When rhombohedral ZnHg2PbS4 (R3m, No. 160) is calculated with HSE06, the calculated VBM–CBM gap is 1.3 eV.
We ran DD-r2SCANH on cubic SnS2 (Fd-3m, No. 227) (under +1.2% shear between [001] and [110]) and found that its calculated VBM–CBM gap is 2.4 eV. As measured, unstrained SnS2 (CdI2 type, P-3m1) has a band gap of 2.22 eV (single crystal, 300 K, indirect, allowed transitions, optical absorption).
We ran LC-ωPBE on Ge2H12B2N2 (P21/c) (at 2 GPa) and found that its calculated VBM–CBM gap is 9.8 eV.
We ran PBEsol on tetragonal FeCs2BrF6 (I4/mmm, No. 139) ([110] axis strained by +2.4%, remaining dimensions unchanged) and found that its calculated VBM–CBM gap is 0.2 eV.
We ran r2SCANh on orthorhombic-I ZrO2 (Pbca) (+1.6% biaxial strain in the (001) plane, other dimensions held) and found that its calculated VBM–CBM gap is 5.0 eV. Measurements on unstrained ZrO2 (phase not stated) find a band gap of 5.8 eV (indirect).
We ran r2SCANh on Cd2SnO4 (C2/m) and found that its calculated VBM–CBM gap is 1.7 eV.
We ran BEEF-vdW on orthorhombic Ag8VTi5 (Cmmm, No. 65) (biaxial ε_∥ = +2.4%, (001) plane) (remark: not the ground state) and found that its calculated VBM–CBM gap is 0.0 eV.
When monoclinic LiAs3O8 (C2/m, No. 12) (biaxial ε_∥ = -1.5%, (001) plane) is calculated with evGW@r2SCAN, the calculated VBM–CBM gap is 5.2 eV.
We ran GW (G₀W₀@HSE06) on Cu2In2Te3S (C2) and found that its calculated VBM–CBM gap is 1.0 eV.
When Fe3Si (Fm-3m) (no spin) is calculated with HSE06 (remark: doubtful), the calculated VBM–CBM gap is 1.6 eV. Measurements on Fe3Si (Fm-3m) find a band gap of 0 eV (metallic, no gap).
We ran GLLB-SC on hexagonal LiO (P63/mmc, No. 194) (uniaxial [1-100] strain of -1.5%) and found that its calculated VBM–CBM gap is 4.6 eV. Experiment gives unstrained LiO (P63/mmc) an optical gap of 3.0 eV (powder, 295 K, UV/Vis diffuse reflectance).
When ZrWCoSi2 (I-4m2) is calculated with PBEsol+SOC, the calculated VBM–CBM gap is 0.0 eV.
We ran r2SCAN on Sn4Hg3PbSe2Te6 (Pm) and found that its calculated VBM–CBM gap is 0.0 eV.
We ran optB88-vdW on rhombohedral ZnCd3Se2Te2 (R3m, No. 160) and found that its calculated VBM–CBM gap is 0.2 eV.
We ran HSE06 on Bi-IV (uniaxial [010] strain of -1%) and found that its calculated VBM–CBM gap is 0.0 eV. Experiment gives Bi (phase not stated) a band gap of 0.8 eV (monolayer, planar honeycomb bonded to SiC(0001), topologically nontrivial gap).
When NiAs-type ScTe is calculated with HSE06, the calculated VBM–CBM gap is 0.0 eV.
We ran HSE06 on Cs2PdO2 (Immm) and found that its calculated VBM–CBM gap is 2.4 eV.
We ran M06-SX on rhombohedral Pd3SeS5 (R3, No. 146) and found that its calculated VBM–CBM gap is 0.0 eV.
When In3Y4BN8 (P3m1) (on the lattice of Ga3Y4BN8) is calculated with r2SCAN, the calculated VBM–CBM gap is 0.7 eV.
We ran AM05 on HgS (R3m) and found that its calculated VBM–CBM gap is 0.0 eV. Experimentally, HgS (phase not stated) has a band gap of 2.0 eV (pigment vermilion).
We ran DD-r2SCANH+SOC on monoclinic C8H4I2O2 (C2/c, No. 15) and found that its calculated VBM–CBM gap is 5.7 eV.
We ran r2SCAN-L on hexagonal CuPtSr2 (P63/mmc, No. 194) and found that its calculated VBM–CBM gap is 0.0 eV.
When monoclinic PNO2F6 (C2/m, No. 12) (P = 1 GPa) is calculated with DD-PBE0, the calculated VBM–CBM gap is 9.8 eV.
We ran optPBE-vdW on monoclinic Cu3RuCa2O6 (C2/m, No. 12) and found that its calculated VBM–CBM gap is 0.0 eV.
We ran HSE06 on triclinic AuAgLa2O4 (P-1, No. 2) (uniaxial [010] strain of -1%) and found that its calculated VBM–CBM gap is 3.0 eV.
We ran PBEsol on orthorhombic Au2Pd (Cmcm, No. 63) and found that its calculated VBM–CBM gap is 0.0 eV.
When Zr2WTi2C5 (R3m) (R3m order with 12% unlike pairs) is calculated with HSE06, the calculated VBM–CBM gap is 0.0 eV.
When C4H4O2 (P-1) (at 4 GPa) is calculated with r2SCAN+D3(BJ), the calculated VBM–CBM gap is 3.9 eV.
When Pb7SnS6Se2 (C2/m) (-0.5% biaxial strain in the (100) plane) is calculated with GW (G₀W₀@r2SCAN), the calculated VBM–CBM gap is 0.4 eV.
We ran r2SCANh on monoclinic BiLaPb2O6 (C2/m, No. 12) and found that its calculated VBM–CBM gap is 2.6 eV.
We ran HSE06 on In3AlAs2Sb2 (P-4m2) and found that its calculated VBM–CBM gap is 0.5 eV.
We ran r2SCAN-L on AgTaO3 (C2/m) and found that its calculated VBM–CBM gap is 1.9 eV.